Calculated properties

PdNi2Al in P4/mmm was studied in PET-OMat-S (machine-learned potential), where its volume equals 12 Å³/atom.

Within revPBE0, Cd2SbAsS4Br2 in Cm is found to have a theoretical band gap of 2.6 eV.

Hf2Nb2VN5 in P3m1 was studied in GGA-PBEsol, where its formation energy equals -1.3 eV/atom.

Within EAM (force field), TiAu5 in Cmmm (5 GPa) is found to have a volume of 17 Å³/atom.

ZrNbP2 in R3m was studied in GGA-PBEsol (remark: without LO-TO splitting), where its highest zone-center phonon frequency equals 403 cm-1.

NOCl in P21/c (at 2 GPa) was studied in rVV10, where its volume equals 17 Å³/atom.

Within PET-OMAD-S (machine-learned potential), ZnHgSn2P3Sb in P1 is found to have a volume of 25 Å³/atom.

Within HSE06 hybrid DFT, alpha-ThSi2-type LaGe2 in I41/amd (+0.5% uniaxial strain along [001]) (remark: without LO-TO splitting) is found to have a highest zone-center phonon frequency of 218 cm-1.

Ge3N4 in P31c (under biaxial strain of +2.4% in the (11-20) plane) was studied in GGA-PBEsol (remark: without LO-TO splitting), where its highest zone-center phonon frequency equals 845 cm-1. In experiments on unstrained Ge3N4 (Fd-3m), the highest zone-centre phonon is 856 cm⁻¹ (powder, Raman spectroscopy).

Cu2GeSTe2 in Imm2 (+3% uniaxial strain along [001]) was studied in PET-OMat-S (machine-learned potential) (remark: without LO-TO splitting), where its highest zone-center phonon frequency equals 266 cm-1.

Ga4PAsSb2 in Amm2 was studied in GGA-PBEsol, where its lowest optical phonon at the zone centre (negative if imaginary) equals 44.45 cm⁻¹, its mean lattice thermal conductivity at 300 K equals 18.21 W/(m K) and its mean lattice thermal conductivity at 300 K with a single isotope of each element equals 18.54 W/(m K).

SiBiTe3 in R-3 was studied in rVV10, where its volume equals 34 Å³/atom.

Within GGA-PBEsol, NbV3C4 in Pm-3m is found to have a Poisson's ratio (Hill average) of 0.216, a longitudinal speed of sound in a polycrystal of 9.763 km/s, a transverse speed of sound in a polycrystal of 5.875 km/s and an elastic Debye temperature of 916.5 K.

InGaBAs3 in Imm2 was studied in PET-MAD-S 1.6 (machine-learned potential), where its formation energy equals -0.1 eV/atom.

Within r2SCAN+D3(BJ), RhPdCuAl in F-43m is found to have a volume of 13 Å³/atom.

Cu2ScGaSe4 in I-42m was studied in GGA-PBEsol, where its hole mass (harmonic mean over directions) equals 0.744 m_e, its shear modulus (Hill average) equals 11.61 GPa, its Young's modulus (Hill average) equals 32.97 GPa, its elastic constant C11 equals 81.14 GPa and its elastic constant C12 equals 74.60 GPa.

BaPdLiGa in R3m was studied in HSE06 hybrid DFT, where its formation energy equals -0.6 eV/atom.

NbRhGe in F-43m (under uniaxial strain of +1.5% in the [110] direction) was studied in MS0, where its volume equals 17 Å³/atom.

ZrN in R3m was studied in r2SCAN meta-GGA, where its resistivity times mean free path, ρλ (along c) equals 107.5 10⁻¹⁶ Ω m².

Within r2SCAN+rVV10, Ba2AlBiO6 in Fm-3m (remark: doubtful) is found to have a hole mass (harmonic mean over directions) of 0.992 m_e.

Ca2FeO2F2 in I4/mmm was studied in r2SCAN meta-GGA, where its volume equals 13 Å³/atom.

La2Pd3 in Immm was studied in PBEsol+SOC, where its density of states within about 0.2 eV of the Fermi level equals 0.721 states/eV per atom.

Within LAK, VNb2CN2 in Amm2 (using the TaNb2CN2 cell parameters) is found to have a density of states within about 0.2 eV of the Fermi level of 0.567 states/eV per atom.

Within SCAN, ZrIrCoAl in F-43m ((001) biaxial strain, ε∥ = +2.4%, ε⊥ = 0) is found to have a density of states within about 0.2 eV of the Fermi level of 0.253 states/eV per atom, a mean Fermi velocity of 5.148 10⁵ m/s, a spin polarisation near the Fermi level of 99.54 % and a largest spin moment on one atom of 1.440 μB.

Within MS-PBEl, delafossite CuAlO2 in R-3m (uniaxial strain ∥ [0001]: +2%, transverse dimensions constant) is found to have an energy relative to the unstrained cell of 6.082 meV/atom and a uniaxial stress, positive in tension of 10.57 GPa.

YAgSe2 in P-3m1 was studied in r2SCAN meta-GGA, where its mean electron effective mass equals 0.63 m_e.

Within GGA-PBEsol, wurtzite ZnSe in P63mc (at 2 GPa) (remark: without LO-TO splitting) is found to have a highest zone-center phonon frequency of 225 cm-1. Experimentally, ZnSe (zinc blende, F-43m) at ambient pressure has a highest zone-centre phonon of 205 cm⁻¹ (powder, 300 K, Raman scattering).

Ga7NAs6 in R3 was studied in r2SCAN+D3(BJ)-ATM, where its mean electron effective mass equals 0.05 m_e.

Within GGA-PBEsol, Sr2ZnO2Cl2 in I4/mmm is found to have an elastic constant C13 of 31.76 GPa, an elastic constant C33 of 75.16 GPa, an elastic constant C44 of 28.45 GPa, a Poisson's ratio (Hill average) of 0.271, a longitudinal speed of sound in a polycrystal of 4.910 km/s and a transverse speed of sound in a polycrystal of 2.753 km/s.

Cd2HgZnSe3S in Pmm2 was studied in SCAN+rVV10, where its volume equals 26 Å³/atom.

Within revPBE0, Ba2SSe in R-3m is found to have a theoretical band gap of 3.7 eV.

La2YO3 in P-3m1 was studied in HSE06 hybrid DFT, where its elastic constant C33 equals 177.2 GPa, its elastic constant C44 equals 90.93 GPa, its Poisson's ratio (Hill average) equals 0.271, its longitudinal speed of sound in a polycrystal equals 5.638 km/s, its transverse speed of sound in a polycrystal equals 3.159 km/s and its elastic Debye temperature equals 417.2 K.